* Li4AgCuP2 (R3m): DFT-PBE ΔHf -0.48 eV atom⁻¹
* ZrTa₃Si₄ (Pm): DFT-r2SCAN mean bond length between the Ta site and its 7 nearest neighbours 2.663 Å
* tetra-auricupride (AuCu), P = 4.5 GPa: DFT-PBE near-Fermi-level density of states (DOS, window half-width ≈ 0.2 eV) 0.307 states/eV per atom, average band velocity magnitude at EF 10.97 10⁵ m/s, Drude plasma energy ħω_p averaged over directions 8.314 eV, in-plane Drude plasma frequency 8.334 eV, Drude plasma energy ħω_p along the c axis 8.274 eV, ρ0λ averaged over transport directions 8.230 10⁻¹⁶ Ω m²
* IrCo₃GeSi₃ (R3), P = 1.5 GPa: SevenNet-l3i5 (machine-learned potential) lowest optical phonon frequency at Γ (imaginary shown as negative) 90.77 1/cm
* MnFePtPd (Pmmm), lattice parameters set to MnFePtNi values: DFT-PBEsol average nearest-neighbor distance 2.581 Å, mean bond length between the Pd site and its 12 nearest neighbours 2.588 Å
* ZrNiCu (P-62m): DFT-PBEsol (remark: doubtful: it includes the strain energy of another functional's geometry) ΔHf -0.32 eV atom⁻¹
* 4H-zinc(II) sulfide, +0.8% (0001) biaxial strain: HSE06@PBE calculated minimum direct energy gap 3.117 eV [measured: unstrained ZnS (4H, P63mc): band gap 3.85 eV]
* cubic strontium titanium oxide (Pm-3m), +2% axial strain in the [110] direction: PET-OMat-S+D3(BJ) (machine-learned potential) energy relative to the unstrained structure 4.062 meV/atom, axial stress under uniaxial loading (tensile positive) 5.369 GPa
* CoAl₂ (P-3m1), P = 4 GPa: r²SCAN+rVV10 magnetic moment per atom 0.26 μB/atom
* MgAl₂Ge₂ (P-3m1): DFT-PBEsol atomic volume 19.5 Å^3/atom
* AgCuCoSn (F-43m), P = 2.5 GPa: WC (remark: doubtful) maximum spin magnetic moment on a single atom 0.427 μ_B
* M'-yttrium orthotantalate (P2/c), +2% (100) biaxial strain: DFT-PBEsol atomic volume 12.4 Å^3/atom [measured: unstrained YTaO4 (P2/c): volume 12.22 Å³/atom (diffraction)]